First-principles data

| Compound | Symmetry | System | Functional | Remark | Result | experimental value |
|---|---|---|---|---|---|---|
| In2GeSiO7 | Cm | (100) biaxial strain, ε = -1.6% | HSE06@PBE | - | theoretical E_gap 4.32 eV | - |
| InVTe4 | P2/m | - | PBE+D3(BJ) | - | formation energy -0.17 eV atom⁻¹ | - |
| HfSi3C4 | R3m | lattice parameters set to TiSi3C4 values | RPBE | - | theoretical smallest direct gap 1.444 eV | - |
| InZr2Si | P63/mmc | - | MACE-MPA-0 (machine-learned potential) | - | elastic constant C44 78.62 GPa; polycrystalline Poisson's ratio ν (Hill average) 0.306; polycrystalline longitudinal elastic wave velocity vl 5.040 km s⁻¹; polycrystalline transverse sound velocity 2.663 km s⁻¹; θD from the mean sound velocity 314.2 K | - |
| AlGaInP3 | Imm2 | - | DFT-LDA | - | conduction-band effective mass 0.15 m0 | - |
| MoHfSe3Te | P3m1 | - | rev-vdW-DF2 | - | density of states N(E) averaged over approximately EF ± 0.2 eV 0.371 states/eV per atom | - |
| Ni2IrRuSi8 | P4/mmm | - | PET-OMat-S (machine-learned potential) | - | elastic constant C44 54.04 GPa; polycrystalline Poisson's ratio ν (Hill average) 0.367; polycrystalline longitudinal elastic wave velocity vl 5.896 km s⁻¹; polycrystalline transverse sound velocity 2.701 km s⁻¹; θD from the mean sound velocity 372.9 K | - |
| AlGaCo2O5 | P63/mmc | - | r2SCAN meta-GGA | - | maximum local spin moment 2.620 μB | - |
| marcasite-type RuSb2 | Pnnm | - | PET-MAD-S 1.6 (machine-learned potential) | - | bulk modulus K 117 GPa | - |
| AlGa5N5P | P3m1 | (0001) biaxial strain, ε = +1.5% | DFT (PBE) | - | lattice parameter a 3.348 Å; unit-cell parameter c 16.31 Å; density ρ 4.998 g/cm^3; average nearest-neighbor distance 2.008 Å; minimum first-shell distance around N 1.969 Å; maximum first-shell N–neighbour separation r_max 2.025 Å | - |
| WSSe | R3m | - | SevenNet-l3i5+D3(BJ) (machine-learned potential) | without LO-TO splitting | highest-frequency Γ mode without LO–TO splitting 402 cm⁻¹ | WSSe (Janus 2H-type monolayer, P3m1): highest zone-centre phonon 423 cm⁻¹ (monolayer, 10 K, Raman) |
| CsBi2 | Fd-3m | - | DFT-LDA | - | atomic volume 36.9 Å3/atom | - |